First-principles data

* C8H8Cl2O6 in P2_1/c: r2SCAN+rVV10 volume 10.3 Å³/atom; vs measured: volume = 11.04 Å³/atom (150 K, diffraction)
* Sr2Pd15Bi2 in R-3m: r2SCAN volume 18.3 Å³/atom